First-principles data

Within PBEsol, AuCu2In3 in P-3m1 is found to have a DOS near E_F (about ±0.4 eV) of 0.416 states/eV per atom.

CuAl5 in P-3m1 (-1.5% uniaxial strain along [0001]) was studied in EAM (force field), where its atomic volume equals 16 Å3/atom.

CuGaS2 in P4/mmm was studied in LDA (VWN), where its DOS near E_F (about ±0.2 eV) equals 0.375 states/eV per atom and its average v_F equals 7.133 10⁵ m/s.

ordered Ga0.75Al0.25N in Cm was studied in PBE, where its electron effective mass m* equals 0.20 m0.

Within PBE, InGaAl2N4 in P3m1 (under biaxial strain of -1% in the (0001) plane) is found to have an electron effective mass m* of 0.20 m0.

zirconium(IV) silicate (ZrSiO4) in I-4m2 was studied in LDA, where its theoretical E_g equals 3.5 eV. As measured, ZrSiO4 (body-centred tetragonal, I41/amd) has a band gap of 6.5 eV (approximate experimental value).

Li3La in Pm-3m was studied in PBEsol, where its DOS near E_F (about ±0.2 eV) equals 1.576 states/eV per atom, its average v_F equals 1.415 10⁵ m/s and its total energy with respect to the Fm-3m structure equals 81.41 meV per atom.

ordered MoSe1.5Te0.5 in Imm2 was studied in r2SCAN+rVV10, where its theoretical E_g equals 0.8 eV. When MoSe1.5Te0.5 (alloy, P63/mmc) is measured, the optical gap is 1.42 eV (1 layer, photoluminescence peak).

ordered Sc0.5In0.5N in P4/mmm (-1% uniaxial strain parallel to [110]) was studied in PET-MAD-S 1.6 (machine-learned potential), where its atomic volume equals 12 Å3/atom.

L12 Ni3Fe in Pm-3m was studied in r²SCAN, where its atomic volume equals 11 Å3/atom. In the lab, Ni3Fe (Pm-3m) shows a volume of 11.14 Å³/atom (diffraction).

Within PBE, Cs3La3Si2I4 in Cc is found to have an atomic volume of 46 Å3/atom.

Ba3GeO5 in I4/mcm was studied in SevenNet-l3i5 (machine-learned potential), where its atomic volume equals 18 Å3/atom.

Within PET-OMAD-S (machine-learned potential), ordered Si0.5Ge0.5 in P63mc (under biaxial strain of -1.5% in the (11-20) plane) is found to have a strain energy of 4.700 meV per atom and an average in-plane stress (tensile positive) of -2.385 GPa.

cubic silver tantalate (at the lattice parameters of KTaO3) was studied in LDA, where its hole effective mass m_h* harmonically averaged over directions equals 1.647 m0.

PtNiCu3 in R3m (under biaxial strain of +1% in the (0001) plane) was studied in PET-OMat-S (machine-learned potential), where its strain energy equals 2.527 meV per atom and its average in-plane stress (tensile positive) equals 3.154 GPa.

Ge5Si in Imm2 (+1% equibiaxial strain in (001), other strain components zero) was studied in GFN1-xTB (tight binding), where its theoretical E_g equals 0.3 eV.

Ag2TaNbO6 in Cm was studied in MACE-MPA-0 (machine-learned potential) (remark: doubtful; without LO-TO splitting), where its highest-frequency Γ mode without LO–TO splitting equals 826 cm⁻¹.

Within PBEsol, Ba2HgFeS4 in P4/mmm is found to have a lowest zone-centre optic mode frequency (negative when imaginary) of 35.47 cm⁻¹.

CsCl-type rhodium aluminide was studied in PBE, where its DOS near E_F (about ±0.2 eV) equals 0.286 states/eV per atom and its average v_F equals 5.500 10⁵ m/s.

Na2KIrF6 in Fm-3m (at the lattice parameters of Na2KAlF6) was studied in PBE, where its theoretical direct gap E_g,dir equals 1.651 eV.

Mo3CrCN3 in Pm (at 1.5 GPa) was studied in PBEsol, where its DOS near E_F (about ±0.2 eV) equals 0.517 states/eV per atom.

Within PBEsol, YPd2Si2 in I4/mmm (on the lattice of YNi2Si2) is found to have a ρλ product along [001] of 7.041 10⁻¹⁶ Ω m².

Within GW (G0W0@LDA), t-hafnium(IV) oxide is found to have a theoretical direct gap E_g,dir of 6.665 eV. As measured, HfO2 (phase not stated) has a smallest direct gap of 5.9 eV.

ZrSi5N8 in Pm was studied in MACE-MPA-0 (machine-learned potential) (remark: without LO-TO splitting), where its highest-frequency Γ mode without LO–TO splitting equals 938 cm⁻¹.

BiIn3O6 in R3 was studied in MACE-MPA-0 (machine-learned potential), where its bulk modulus B_0 equals 132 GPa.

Within PBE+D3, MgAg2In in Fm-3m (-4.5% uniaxial strain along [111]) (remark: doubtful) is found to have a strain energy of 16.46 meV per atom.

Within PBEsol, ZrTaSe2Te2 in P2/m (remark: without LO-TO splitting) is found to have a highest-frequency Γ mode without LO–TO splitting of 242 cm⁻¹.

Within SCAN, BaPbHf2O6 in Pmm2 is found to have an atomic volume of 14 Å3/atom.

Pb3HgMgTe5 in R3m (at 4 GPa) was studied in PBE, where its cell parameter a equals 4.387 angstrom, its cell parameter along the c axis equals 53.76 angstrom, its mass per unit volume equals 8.254 g/cm³, its mean nearest-neighbour (NN) spacing equals 3.060 angstrom, its minimum distance from Pb to its nearest neighbors equals 3.157 angstrom and its longest Pb bond length in the first coordination shell equals 3.212 angstrom.

CSi3O8 in C2/m was studied in GW (G0W0@PBEsol), where its theoretical E_g equals 5.3 eV.

TaTiCN in P4/mmm (+3.6% shear strain between [001] and [100]) was studied in r²SCAN, where its DOS near E_F (about ±0.2 eV) equals 0.333 states/eV per atom, its average v_F equals 8.287 10⁵ m/s, its strain energy equals 7.212 meV per atom and its shear component of the stress tensor equals 6.265 GPa.

WGeSi in Cm (+1% uniaxial strain parallel to [010]) was studied in MACE-MPA-0 (machine-learned potential), where its atomic volume equals 15 Å3/atom.